Calculated properties

Formula  Space group  Case  Method  Result  experiment
Mo4S3Te5  Pm  -1.5% biaxial strain in the (001) plane  PBE+D3(BJ)  longest Mo–neighbour distance in the first coordination sphere 2.720 angstrom; perpendicular strain ε⊥ along the (001) normal 0.723 %  -
BaZrPt4  F-43m  -  DFT (PBEsol)  unit-cell parameter a 7.674 angstrom; ρ 14.83 g/cm³; mean nearest-neighbour (NN) spacing 2.864 angstrom  -
orthorhombic calcium titanate  Pnma, orthorhombic  biaxial ε∥ = +2%, (001) plane  rigid-ion Morse (force field)  volume per atom 11.5 Å^3/atom  unstrained CaTiO3 (Pnma): volume 11.18 Å³/atom (diffraction)
LiBeAs  P4/nmm, tetragonal  +1% [100] uniaxial strain  GLLB-SC  electron effective mass 0.33 m0  -